DFT results

rock-salt NaCl, pressure: 2 GPa
functional: AM05
mean atomic volume: 21 A^3/atom
observed: NaCl (Fm-3m) at ambient pressure: volume = 21.99 Å³/atom (293 K, diffraction)